DFT results

crystal	symmetry	system	functional	remark	volume per atom [Å³ per atom]	observed
tetragonal ordered Ge0.5Sn0.5S0.5Te0.5	No. 123	-	PBEsol	-	26	-
cubic GdAuCu4	No. 216	-	MACE-MPA-0 (machine-learned potential)	-	15	-
trigonal AgGaS2 (AGS)	No. 156	uniaxial [11-20] strain of -3%	PET-OMat-S (machine-learned potential)	-	20	unstrained AgGaS2 (I-42d): volume 21.15 Å³/atom (diffraction)
monoclinic ordered In0.5Al0.5Se0.25S0.75	No. 8	Cm ordering, 60% unlike pairs	PBEsol	-	25	-
tetragonal Cs2LuInI6	No. 123	P4/mmm ordering, 67% unlike pairs	SevenNet-l3i5+D3(BJ) (machine-learned potential)	-	48	-
orthorhombic La2YMn4Sn4	No. 71	P = 6 GPa	HSE06	not the ground state	23	-
Ti9Al3C2N	P-3m1	-	PBEsol	-	14	-
orthorhombic K2TlAs	No. 38	-	SevenNet-0 (machine-learned potential)	-	38	-
AlAuB4	P6/mmm	at 3 GPa	PBEsol	-	9	-
tetragonal Ta4NbC4	No. 87	-	MACE-MPA-0 (machine-learned potential)	-	12	-
tetragonal MgGeP2 (magnesium germanium diphosphide)	No. 122	P = 4.5 GPa	MS2	-	21	-
Ti5Al2C3 MAX phase	-	under biaxial strain of -2% in the (11-20) plane	SevenNet-l3i5 (machine-learned potential)	-	13	-
Zr4SnC2Se	P-6m2	-2.25% biaxial strain in the (0001) plane	HSE06	-	17	-
In3GaAs2Sb2	Fmm2	-0.75% biaxial strain in the (001) plane	LDA	-	29	-
TlSe-type In0.5Ga0.5Se	-	-	optPBE-vdW	-	27	-
triclinic C13H16Ru	No. 2	-	vdW-DF3-opt2	doubtful: the cell isn't fully relaxed	8	volume 8.54 Å³/atom (100 K, diffraction)
PtS	P42/m	+1% biaxial strain in the (100) plane	r2SCAN	-	17	unstrained PtS (P42/mmc): volume 18.36 Å³/atom (diffraction)
Pb3Mn5S8	P3m1	-	r2SCAN	not the ground state	26	-
tetragonal Sr3HfSnO7	No. 107	-	PBEsol	-	14	-
monoclinic MnSeO5	No. 15	-	PBEsol	-	12	-
CrMoSi3C5	R3m	-	PBEsol	-	11	-
orthorhombic Al5Sb3Se3	No. 25	uniaxial [010] strain of +0.8%	SevenNet-l3i5 (machine-learned potential)	-	30	-
trigonal Sc2C (discandium carbide)	No. 164	P = 16 GPa	HSE06	-	15	-
monoclinic C11H7N	No. 4	P = 6 GPa	r2SCAN+D3(BJ)	-	8	C11H7N (P21) at ambient pressure: volume 10.20 Å³/atom (100 K, diffraction)